DFT results

PET-OMat-S (machine-learned potential) predicts that ordered Sn0.5Si0.5O2 (Cmmm) (+6.75% shear deformation between [100] and [010]) (remark: without LO-TO splitting) has a maximum zone-center phonon frequency (no LO-TO splitting) of 790 1/cm.
LDA gives niobium cobalt indium sulfide (Nb2CoInS2) (Pm) (biaxial ε∥ = +1.5%, (001) plane) a calculated energy gap of 0.00 eV.
GFN1-xTB (tight binding) gives ordered Ga0.75Al0.25As0.25P0.5Sb0.25 (Pm) a volume of 23.7 Å^3/atom.
r2SCAN+rVV10 gives SnZnO2 (P4mm) (at 1 GPa) a calculated energy gap of 0.00 eV.
PBE gives LaBiSc2O6 (P3m1) a volume of 14.0 Å^3/atom.
PBE predicts that AgBiSe2 (silver bismuth diselenide) (P4/mmm) (remark: doubtful) has a Fermi velocity averaged over the Fermi surface of 3.638 10⁵ m/s.
PBEsol gives vaterite calcium carbonate (Ama2 model) a calculated energy gap of 4.52 eV.
rev-vdW-DF2 gives ScGeBi3Se7 (P3m1) a volume of 26.9 Å^3/atom.
PBEsol gives ReRu (P-3m1) a density of states within about 0.2 eV of the Fermi energy of 0.749 states/eV per atom and a Fermi velocity averaged over the Fermi surface of 5.729 10⁵ m/s.
PET-OMAD-S (machine-learned potential) predicts that beta-quartz silicon(IV) oxide (+2% strain along the [11-20] axis, no transverse cell relaxation) has a strain energy Es of 3.259 meV per atom and a stress along the uniaxial loading direction (positive for tension) of 3.760 GPa.
r2SCAN gives BaZnF4 (barium zinc fluoride) (Cmc21) a calculated direct gap Eg,dir of 5.438 eV.
RPBE predicts that B1 lutetium monosulfide has a volume of 19.8 Å^3/atom. Measurements on LuS (Fm-3m) find a volume of 18.82 Å³/atom (diffraction).
LDA gives the Y-Sc-Co-Ga compound YScCo2Ga10 (Pmmm) a theoretical density of 7.235 g cm⁻³, a mean NN distance of 2.513 Å, a unit-cell parameter a of 4.069 Å, a lattice parameter b of 6.573 Å, a unit cell dimension c of 8.143 Å and an average of the 8 shortest interatomic distances from the Co site of 2.399 Å.
LDA predicts that Ti2O3 (dititanium trioxide) (R-3m) (remark: doubtful: it relaxed to a cell whose proportions differ from the given one's by over 8%) has a volume of 21.1 Å^3/atom. Experiment gives Ti2O3 (R-3c) a volume of 10.53 Å³/atom (diffraction).
r2SCAN+D3(BJ) predicts that WMoS2Se2 (P-3m1) (-1% uniaxial strain along [1-100]) has a unit-cell parameter a of 3.211 Å, a unit cell dimension c of 25.45 Å, a theoretical density of 7.288 g cm⁻³, a mean NN distance of 2.439 Å, a minimum distance from Mo to its nearest neighbors of 2.399 Å and a longest Mo–neighbour distance in the first coordination sphere of 2.520 Å.
PBEsol gives CrWMoO9 (P2/m) a unit-cell parameter a of 7.165 Å, a lattice parameter b of 3.744 Å, a unit cell dimension c of 7.174 Å, a theoretical density of 4.663 g cm⁻³, a mean NN distance of 1.843 Å and a β (conventional cell) of 118.3 degrees.
CHGNet 0.3.0 (machine-learned potential) gives ordered Hf0.5Ti0.5O2 (Pmmm) ([100] axis strained uniaxially by -2.4%) a strain energy Es of 6.823 meV per atom and a stress along the uniaxial loading direction (positive for tension) of -7.631 GPa.
PBE+D3(BJ) predicts that TaWSSe3 (P3m1) ([11-20] axis strained uniaxially by -3%) has a unit-cell parameter a of 3.312 Å, a unit cell dimension c of 12.59 Å, a theoretical density of 8.968 g cm⁻³, a mean NN distance of 2.509 Å, a minimum distance from Ta to its nearest neighbors of 2.560 Å and a longest Ta–neighbour distance in the first coordination sphere of 2.584 Å.
PBEsol predicts that a two-dimensional crystal of Bi3SbTe6 has an electron affinity χ of 4.45 eV.
r2SCAN predicts that ordered Hf0.375Ti0.625Si (Pmm2) (under 10 GPa) has a unit-cell parameter a of 3.667 Å, a lattice parameter b of 7.602 Å, a unit cell dimension c of 8.320 Å, a theoretical density of 7.156 g cm⁻³, a mean NN distance of 2.628 Å and a minimum distance from Hf to its nearest neighbors of 2.656 Å.
GFN1-xTB (tight binding) predicts that gallium aluminum phosphide (Ga2AlP3) (Cm) has a volume of 22.1 Å^3/atom.
PET-MAD-S 1.6 (machine-learned potential) gives alpha-Al2O3 (R-3c) a ΔE (vs. C2/m phase) of -15.86 meV per atom.
r2SCAN gives ordered Mg0.5Zn0.5O (P3m1) (biaxial ε∥ = +3%, (0001) plane) a strain energy Es of 11.97 meV per atom and an average in-plane stress (tensile positive) of 4.884 GPa.
optB88-vdW predicts that hafnium tin sulfide (HfSnS4) (P-3m1) ([11-20] axis strained uniaxially by +0.8%) has a harmonic mean of the directional hole effective masses of 0.896 m_e.
PBEsol gives Na2Ag3Cl5 (C2/m) (-3% biaxial strain in the (100) plane) a longest Na–neighbour distance in the first coordination sphere of 2.809 Å and a relative change in the (100) interplanar spacing of 3.840 %.
PBE predicts that LaYO3 (lanthanum yttriate) (P3m1) (biaxial ε∥ = -1.2%, (0001) plane) has a CBM effective mass of 1.07 m_e.
PBEsol gives the Zr-Mn-Al compound ZrMn4Al8 (I4/mmm) a calculated energy gap of 0.00 eV.
PBE+D3(BJ) gives ordered In0.5Ga0.5S (P63mc) a lowest optical-branch frequency at the BZ center (negative for an imaginary mode) of 21.75 1/cm.
PBE predicts that LiAlO2 (lithium aluminium oxide) (P63/mmc) has a theoretical density of 2.738 g cm⁻³, a mean NN distance of 1.808 Å, a unit-cell parameter a of 2.896 Å, a unit cell dimension c of 11.01 Å and a shortest Al nearest-neighbor distance of 1.942 Å. Measurements on LiAlO2 (phase not stated) find a density of 2.55 g/cm³.
rev-vdW-DF2 predicts that PdSeS (Pca21) (remark: doubtful) has a G_Hill of 20.92 GPa, a Young's modulus E in the Hill approximation of 53.79 GPa, a Hill-averaged Poisson ratio of 0.286, a longitudinal sound velocity vl (polycrystalline) of 3.428 km s⁻¹, a S-wave velocity of the polycrystalline material of 1.878 km s⁻¹ and a Debye temperature from elastic constants of 228.6 K.
PBE gives HfMoO5 (I4mm) a theoretical density of 4.314 g cm⁻³, a mean NN distance of 1.865 Å, a unit-cell parameter a of 5.309 Å, a unit cell dimension c of 9.682 Å and an average of the 5 shortest interatomic distances from the Hf site of 2.029 Å.
HSE06@PBE predicts that SnSi2O6 (C222) has a calculated energy gap of 5.15 eV.